Simulation summary

B1 TiC (at p = 6 GPa) was studied in r2SCAN meta-GGA, where its mean atomic volume equals 10 Å³ per atom. In experiments on TiC (Fm-3m) at ambient pressure, the volume is 10.13 Å³/atom (diffraction).
tetragonal Al2 Ni1 Ru1 (No. 123) was studied in DFT (PBE), where its mean atomic volume equals 13 Å³ per atom.
pyrite-type NiAs2 (Pa-3) was studied in DFT (PBE), where its mean atomic volume equals 16 Å³ per atom. Measurements on it find a volume of 16.01 Å³/atom (diffraction).
Within DFT-LDA, B2 NiGa is found to have a mean atomic volume of 12 Å³ per atom. As measured, it has a volume of 12.09 Å³/atom (diffraction).
Within BLYP, Mg2AgRh (Fm-3m) is found to have a mean atomic volume of 17 Å³ per atom.
rhombohedral In1 Na1 O2 (No. 166) was studied in DFT-LDA, where its mean atomic volume equals 12 Å³ per atom.
Within PBE+rVV10L, cubic Cd1 N1 Ni3 (No. 221) is found to have a mean atomic volume of 11 Å³ per atom. In the lab, Cd1 N1 Ni3 (Pm-3m) shows a volume of 11.40 Å³/atom (diffraction).
Within DFT (PBE), cubic ordered Zn0.25Hg0.75Te (No. 215) is found to have a mean atomic volume of 35 Å³ per atom.
Within r2SCAN meta-GGA, hexagonal Os (No. 194) (under biaxial strain of -0.8% in the (0001) plane) is found to have a mean atomic volume of 14 Å³ per atom. Experiment gives unstrained Os (P63/mmc) a volume of 13.98 Å³/atom (diffraction).
Within DFT (PBE), wurtzite SiC (under biaxial strain of +1% in the (0001) plane) is found to have a mean atomic volume of 11 Å³ per atom. Experimentally, unstrained SiC (P63mc) has a volume of 10.34 Å³/atom (diffraction).
ZnO (F-43m) (+1% biaxial strain in the (001) plane) was studied in Tersoff (force field), where its mean atomic volume equals 12 Å³ per atom. Experimentally, unstrained ZnO (P63mc) has a volume of 11.90 Å³/atom (293 K, diffraction).
Within DFT (PBE), wurtzite GaN (under biaxial strain of -3% in the (0001) plane) is found to have a mean atomic volume of 12 Å³ per atom. In experiments on unstrained GaN (P63mc), the volume is 11.52 Å³/atom (diffraction).
Within DFT (PBE), RuAgRh2 (P3m1) is found to have a mean atomic volume of 15 Å³ per atom.
Within r2SCAN meta-GGA, rhombohedral Ba2 N1 (No. 166) (under biaxial strain of +1.2% in the (0001) plane) is found to have a mean atomic volume of 36 Å³ per atom. In experiments on unstrained Ba2 N1 (R-3m), the volume is 35.03 Å³/atom (293 K, diffraction).
Within MS2, LiCu2Ge (Fm-3m) is found to have a mean atomic volume of 12 Å³ per atom. Experiment gives it a volume of 12.78 Å³/atom (diffraction).
Within PET-OMat-S (machine-learned potential), A15 V3Si (Pm-3n) (at 12 GPa) is found to have a mean atomic volume of 12 Å³ per atom. Experiment gives V3Si (Pm-3n) at ambient pressure a volume of 13.15 Å³/atom (diffraction).